DFT results

We ran PBEsol+D3(BJ)-ATM+SOC on BaSi2 (No. 212) (+1.2% biaxial strain in the (001) plane) and found that its calculated band gap is 0.00 eV. Measurements on unstrained BaSi2 (Pnma) find a band gap of 1.3 eV.
When BaScPd2Ga2 (No. 164) is calculated with r²SCAN+SOC, the calculated band gap is 0.00 eV.
When MoAl2 (No. 65) (on the lattice of TaAl2) is calculated with hybrid DFT (HSE06), the calculated band gap is 0.00 eV. Experimentally, unstrained MoAl2 (phase not stated) has a band gap of 0 eV (metallic, no gap).
When RbK2LaBr6 (No. 146) is calculated with hybrid DFT (HSE06), the calculated band gap is 5.84 eV.
We ran HISS on NbRu3 (No. 194) and found that its calculated band gap is 0.00 eV. In experiments on NbRu3 (phase not stated), the band gap is 0 eV (a metal, no gap).
We ran DD-RSH-CAM on Ba2LaSbO6 (No. 12) and found that its calculated band gap is 7.19 eV.
We ran SCAN+rVV10 on TlPF4 (No. 5) and found that its calculated band gap is 4.30 eV.
We ran hybrid DFT (HSE06) on HfNbIn (No. 107) and found that its calculated band gap is 0.00 eV.
When SrAg2S2 (No. 141) (+2% uniaxial strain along [110]) is calculated with DFT (PBEsol), the calculated band gap is 1.80 eV.
We ran hybrid DFT (HSE06) on LaPd4Zn (No. 216) and found that its calculated band gap is 0.00 eV.
When B2PSb (No. 122) is calculated with hybrid DFT (HSE06), the calculated band gap is 1.54 eV.
We ran hybrid DFT (HSE06) on ordered HfSn0.5Ge0.5O4 (No. 65) and found that its calculated band gap is 3.71 eV.
When Sr2AuO2Br (No. 166) is calculated with DFT (r2SCAN), the calculated band gap is 2.93 eV.
We ran DD-RSH-CAM on ordered BaCaSi0.5Ge0.5Se4 (No. 6) (on the lattice of Ba2Ca2SiGeS8) and found that its calculated band gap is 2.92 eV.
When Na2SrPbI6 (No. 146) is calculated with DD-r²SCANH, the calculated band gap is 5.19 eV.
When Sr2Li2HfSe5 (No. 12) is calculated with hybrid DFT (HSE06), the calculated band gap is 1.52 eV.
We ran rVV10 on ordered MgVI1.5Br2.5 (No. 8) (remark: not the ground state) and found that its calculated band gap is 1.19 eV.
We ran M06-SX on HgGePAs (No. 24) (on the lattice of CdGePAs) and found that its calculated band gap is 0.36 eV.
When Zr2VB4 (Immm) is calculated with optB88-vdW, the calculated band gap is 0.00 eV.
We ran hybrid DFT (HSE06) on Be3MgCd2Se6 (No. 5) and found that its calculated band gap is 2.92 eV.
We ran hybrid DFT (HSE06) on AuPdSb (No. 216) and found that its calculated band gap is 0.00 eV.
When TiGeO4 (No. 119) is calculated with DSH, the calculated band gap is 5.14 eV.
When ZnGa2SiAs4 (No. 121) is calculated with HISS, the calculated band gap is 2.05 eV.
We ran HISS on Hf3Fe2CoPt6 (C2/m) and found that its calculated band gap is 0.00 eV.
We ran hybrid DFT (HSE06) on YGe3 (No. 63) (+1% uniaxial strain along [010]) and found that its calculated band gap is 0.00 eV.
We ran DFT (PBEsol) on Fe2Al (No. 139) and found that its calculated band gap is 0.00 eV.
When NaZn2GaO4 (No. 121) (-1% biaxial strain in the (110) plane) is calculated with PBEsol+U, the calculated band gap is 2.25 eV.
When ordered Ti2Ga0.5Al0.5N (No. 187) is calculated with DFT (r2SCAN), the calculated band gap is 0.00 eV.
When LaZn3 (No. 194) (on the lattice of LaAl3) is calculated with DFT (PBEsol), the calculated band gap is 0.00 eV.
When tetragonal perovskite BaTiO3 is calculated with WC, the calculated band gap is 1.76 eV. In the lab, it shows a band gap of 3.2 eV.
We ran DFT (PBEsol) on Ga4N3P (No. 8) (on the lattice of Al4N3P) and found that its calculated band gap is 0.00 eV.
We ran r²SCAN+D3(BJ)-ATM+SOC on PdAuAgCu (No. 99) and found that its calculated band gap is 0.00 eV.